First-principles data

We ran MACE-MPA-0 (machine-learned potential) on PbGe4 [I-4m2] and found that its C44 is 26.70 GPa.
We ran PET-OMat-S (machine-learned potential) on ThRu2Sn2 [I4/mmm] and found that its C44 is 31.44 GPa and its νH is 0.387.
When NbMo2 [I4/mmm] is calculated with SevenNet-0 (machine-learned potential), the C44 is 37.84 GPa, the νH is 0.427, the speed of sound (longitudinal, polycrystalline) is 5.338 km s⁻¹, the polycrystalline shear wave velocity is 1.907 km s⁻¹ and the Debye temperature ΘD from the average sound velocity is 252.2 K.
When Sr2HfNbO6 [P4/mmm] is calculated with SevenNet-l3i5 (machine-learned potential), the C44 is 50.74 GPa, the νH is 0.308, the speed of sound (longitudinal, polycrystalline) is 6.383 km s⁻¹, the polycrystalline shear wave velocity is 3.362 km s⁻¹ and the Debye temperature ΘD from the average sound velocity is 464.5 K.
We ran SevenNet-l3i5+D3(BJ) (machine-learned potential) on In3AlAs4 [P3m1] and found that its C44 is 19.12 GPa.
We ran MACE-MPA-0 (machine-learned potential) on Zr2SnGeO8 [I-42m] and found that its C44 is 40.86 GPa.
When Pt [Fm-3m] is calculated with DFT (PBEsol), the C44 is 76.56 GPa, the νH is 0.395, the speed of sound (longitudinal, polycrystalline) is 4.184 km s⁻¹, the polycrystalline shear wave velocity is 1.746 km s⁻¹ and the Debye temperature ΘD from the average sound velocity is 238.3 K. In the lab, it shows a C44 of 76.5 GPa (fcc), a Poisson's ratio of 0.377 (cast), a longitudinal speed of sound of 4.08 km/s (polycrystal), a transverse speed of sound of 1730 m/s (293 K) and a Debye temperature of 225 K (average value).
When In5GaN6 [P31m] is calculated with DFT (PBEsol), the C44 is 53.05 GPa, the νH is 0.316, the Vickers hardness HV from an empirical formula is 9.045 GPa, the speed of sound (longitudinal, polycrystalline) is 5.702 km s⁻¹, the polycrystalline shear wave velocity is 2.958 km s⁻¹ and the Debye temperature ΘD from the average sound velocity is 402.2 K.
We ran PET-OMat-S (machine-learned potential) on TiSiC2 [P3m1] and found that its C44 is 47.14 GPa, its νH is 0.305, its speed of sound (longitudinal, polycrystalline) is 8.946 km s⁻¹, its polycrystalline shear wave velocity is 4.742 km s⁻¹ and its Debye temperature ΘD from the average sound velocity is 691.9 K.
When In6GaSbAs6 [R3m] is calculated with PET-OMat-S (machine-learned potential), the C44 is 22.69 GPa, the νH is 0.271, the Vickers hardness HV from an empirical formula is 3.914 GPa, the speed of sound (longitudinal, polycrystalline) is 3.943 km s⁻¹, the polycrystalline shear wave velocity is 2.210 km s⁻¹ and the Debye temperature ΘD from the average sound velocity is 236.4 K.
We ran EAM (force field) on TiCuAl2 [R3m] and found that its C44 is 27.41 GPa, its νH is 0.333, its speed of sound (longitudinal, polycrystalline) is 5.372 km s⁻¹, its polycrystalline shear wave velocity is 2.685 km s⁻¹ and its Debye temperature ΘD from the average sound velocity is 356.5 K.
When In3Al2P5 [R3m] is calculated with GFN1-xTB (tight binding), the C44 is 24.75 GPa, the νH is 0.319, the Vickers hardness HV from an empirical formula is 4.208 GPa, the speed of sound (longitudinal, polycrystalline) is 5.267 km s⁻¹, the polycrystalline shear wave velocity is 2.714 km s⁻¹ and the Debye temperature ΘD from the average sound velocity is 312.4 K.
We ran PET-OMat-S (machine-learned potential) on AlB2-type yttrium diboride and found that its C44 is 163.5 GPa, its νH is 0.130, its speed of sound (longitudinal, polycrystalline) is 8.271 km s⁻¹, its polycrystalline shear wave velocity is 5.395 km s⁻¹ and its Debye temperature ΘD from the average sound velocity is 767.2 K.
When SmNd [P63/mmc] is calculated with MACE-MPA-0 (machine-learned potential), the C44 is 16.34 GPa, the νH is 0.258, the speed of sound (longitudinal, polycrystalline) is 2.869 km s⁻¹, the polycrystalline shear wave velocity is 1.639 km s⁻¹ and the Debye temperature ΘD from the average sound velocity is 166.1 K.
We ran SevenNet-l3i5 (machine-learned potential) on Hf2V2GeSi [P4mm] and found that its C44 is 62.45 GPa.
When Sn2TeSe [P4/mmm] (cell parameters taken from Pb2TeSe) is calculated with rev-vdW-DF2, the C44 is 15.69 GPa and the νH is 0.207.